First-principles data

rhombohedral InCu3O2(0001) in #166, slab thickness = 6.5 Å | DFT (r2SCAN) | CBM depth below vacuum 3.76 eV
tetragonal rutile SnO2(100), slab thickness = 4.8 Å | DFT (PBE) | CBM depth below vacuum 6.22 eV; vs experiment: SnO2 (P42/mnm): electron affinity 4.8 eV
zinc-blende Si0.5Ge0.5(110), film thickness: 9.9 Å, termination: H | hybrid DFT (HSE06) | CBM depth below vacuum 3.15 eV
zinc-blende CdS(110), slab thickness = 8.4 Å | HSE06@PBE | CBM depth below vacuum 4.14 eV; vs experiment: CdS (P63mc): electron affinity 4.5 eV (approximate value)
SnO, sheet | BLYP | CBM depth below vacuum 2.46 eV
rhombohedral MgSnSSe(11-20) in #160, slab thickness = 3.9 Å | HSEsol | CBM depth below vacuum 2.72 eV
LaSO in Cmce, (110) surface, 8.0 Å film | DFT (r2SCAN) | CBM depth below vacuum 1.61 eV
trigonal ordered CdSe0.5Te0.5(11-20) in #156, slab thickness = 9.1 Å | HSEsol | CBM depth below vacuum 3.99 eV
trigonal GaAl2Sb3(11-20) in #156, slab thickness = 4.3 Å | DFT (PBE) | CBM depth below vacuum 3.47 eV
cubic KNaSe(110) in #216, slab thickness = 7.7 Å | HSE06@PBE | CBM depth below vacuum 2.01 eV
alpha-SnSe, atomically thin sheet, 1-layer-thick film | HSE06@PBE (remark: doubtful: the k-points may have missed a band edge, or a crossing of bands) | CBM depth below vacuum 3.14 eV; vs experiment: SnSe (orthorhombic (GeS-type, Pnma)): electron affinity 4.03 eV ((100) face, photoemission plus optical absorption)
trigonal InBP2(11-20) in #156, slab thickness = 7.3 Å | DFT (PBEsol) | CBM depth below vacuum 4.40 eV